{"compound": "InGaNAs", "space_group": "Pmm2", "system": "-3% biaxial strain in the (100) plane", "method": "SCAN", "computed band gap [eV]": 0.00}
{"compound": "Al2PAs", "space_group": "R3m", "method": "DFT-PBE", "lowest zone-centre optic mode frequency (negative when imaginary) [1/cm]": 90.15}
{"compound": "Ge7Si", "space_group": "Pmm2", "system": "-3% biaxial strain in the (100) plane", "method": "PET-MAD-S 1.6 (machine-learned potential)", "remark": "without LO-TO splitting", "highest optical phonon frequency at Γ [1/cm]": 404}
{"compound": "SnCs2Br3I3", "space_group": "Fmm2, #42", "system": "+1.2% equibiaxial strain in (100)", "method": "DFT-PBE", "average volume per atom [Å3/atom]": 44.9}
{"compound": "ordered Hg0.5Mg0.5Se", "space_group": "P63mc, #186", "method": "DFT-r2SCAN", "density [g cm⁻³]": 5.694, "⟨dNN⟩ [Å]": 2.606, "unit cell dimension a [Å]": 4.297, "lattice parameter c [Å]": 13.96, "shortest Hg–X distance (X any atom) [Å]": 2.667}
{"compound": "beta-Hg3K2Ge2S8", "system": "uniaxial [100] strain of -3%", "method": "HSE06@PBE", "computed direct band gap [eV]": 3.046}
{"compound": "Co2VTiSi2", "space_group": "Pmn21, #31", "system": "+0.75% equibiaxial strain in (001)", "method": "DFT (LDA)", "DOS within ~0.4 eV of EF [states/eV per atom]": 0.831}
{"compound": "In2NSb", "space_group": "Cm, #8", "method": "PET-MAD-S 1.6 (machine-learned potential)", "average volume per atom [Å3/atom]": 23.4}
{"compound": "FeMn2CSn", "space_group": "P4/mmm, #123", "system": "+3% strain along [100], no Poisson relaxation", "method": "DFT-PBEsol", "DOS within ~0.2 eV of EF [states/eV per atom]": 0.879, "near-EF spin polarization [%]": -21.69, "maximum site-projected spin moment [Bohr magnetons]": 1.725}
{"compound": "InGaS2", "system": "sheet", "method": "DFT-PBEsol", "remark": "without LO-TO splitting", "highest optical phonon frequency at Γ [1/cm]": 326}
{"compound": "Ca3Ag3P2As", "space_group": "P-6", "system": "-2% uniaxial strain along [1-100]", "method": "DFT-PBE", "computed band gap [eV]": 0.00}
{"compound": "WC-type HfN", "method": "revPBE", "DOS within ~0.2 eV of EF [states/eV per atom]": 0.748}
{"compound": "SnGe3Si2N8", "space_group": "Pm", "system": "+1% biaxial strain in the (001) plane", "method": "DFT-PBEsol", "remark": "doubtful", "harmonic mean of the directional hole effective masses [m0]": 1.901}
{"compound": "ScLaO3", "space_group": "P3m1, #156", "method": "DFT-PBE", "harmonic mean of the directional hole effective masses [m0]": 1.903}
{"compound": "ZrNbSi2", "space_group": "Pmmm", "system": "at 10 GPa", "method": "WC", "DOS within ~0.2 eV of EF [states/eV per atom]": 0.537}
{"compound": "Mo4S5Se3", "space_group": "P3m1", "system": "+1% biaxial strain in the (0001) plane", "method": "rev-vdW-DF2", "unit cell dimension a [Å]": 3.249, "lattice parameter c [Å]": 25.05, "density [g cm⁻³]": 5.664, "⟨dNN⟩ [Å]": 2.451, "shortest Mo–X distance (X in the first shell) [Å]": 2.419, "largest Mo–ligand distance in the first coordination shell [Å]": 2.537}
{"compound": "GePbCSn", "space_group": "Pmm2", "method": "DFT-PBEsol", "remark": "doubtful: it relaxed to a cell whose proportions differ from the given one's by over 8%", "formation energy from the elements [eV atom⁻¹]": 0.81}
{"compound": "Mo2NbTaC2", "space_group": "P3m1, #156", "method": "PET-OMat-S (machine-learned potential)", "lowest zone-centre optic mode frequency (negative when imaginary) [1/cm]": 62.38}
{"compound": "ReCrS4", "space_group": "P2/m, #10", "method": "DFT-PBEsol", "density [g cm⁻³]": 6.950, "⟨dNN⟩ [Å]": 2.261, "unit cell dimension a [Å]": 4.961, "b-axis length [Å]": 3.088, "lattice parameter c [Å]": 5.716, "angle β between the conventional lattice vectors a and c [°]": 90.19}
{"compound": "In4P2AsSb", "space_group": "Pmm2, #25", "system": "uniaxial [010] strain of +0.75%", "method": "DFT-PBE", "E_strain [meV per atom]": 0.269, "applied uniaxial stress (σ > 0 for tension) [GPa]": 0.441}
{"compound": "SbCoO2S", "space_group": "Pmm2", "method": "rev-vdW-DF2", "remark": "not the ground state", "formation energy from the elements [eV atom⁻¹]": -0.61}
{"compound": "Mo4CP2", "space_group": "P-62m, #189", "method": "DFT-PBEsol", "formation energy from the elements [eV atom⁻¹]": -0.44}
{"compound": "w-BN", "space_group": "P63mc", "measured": "BN (hexagonal (h-BN), P63/mmc): smallest direct gap 6.45 eV (film, doped, 300 K, photocurrent excitation spectroscopy)", "method": "DFT-PBE", "computed direct band gap [eV]": 8.238}
{"compound": "AgHgAsS3", "space_group": "Cc", "system": "-1% biaxial strain in the (001) plane", "method": "PBE+D3", "harmonic mean of the directional hole effective masses [m0]": 1.090}
{"compound": "Zn2Hg3CdTe6", "space_group": "P3m1, #156", "method": "DFT-PBEsol", "average volume per atom [Å3/atom]": 32.3}
{"compound": "HfNb2N3", "space_group": "Immm", "system": "on the lattice of HfZr2N3", "method": "DFT-PBEsol", "DOS within ~0.2 eV of EF [states/eV per atom]": 0.326}
{"compound": "Al2Zr4CN", "space_group": "P-3m1, #164", "system": "uniaxial [11-20] strain of -4.5%", "method": "DFT-PBEsol", "average volume per atom [Å3/atom]": 16.1}
{"compound": "antiperovskite AlTi3N", "method": "WC", "average volume per atom [Å3/atom]": 13.7}
{"compound": "Mg3SeTe2", "space_group": "P3m1", "method": "DFT-PBE", "computed band gap [eV]": 1.83}
{"compound": "FeSbI", "space_group": "Pmn21", "method": "DFT-r2SCAN", "shear sound speed (polycrystalline) [km/s]": 2.729, "Debye temperature from elastic constants [K]": 318.2}
{"compound": "AlInO3", "space_group": "R3c", "system": "-1.5% uniaxial strain along [11-20]", "method": "DFT (LDA)", "E_strain [meV per atom]": 2.164, "applied uniaxial stress (σ > 0 for tension) [GPa]": -4.659}
{"compound": "Hf4TiO10", "space_group": "C2/m", "method": "DFT-PBEsol", "remark": "doubtful", "conduction-band effective mass [m0]": 2.22}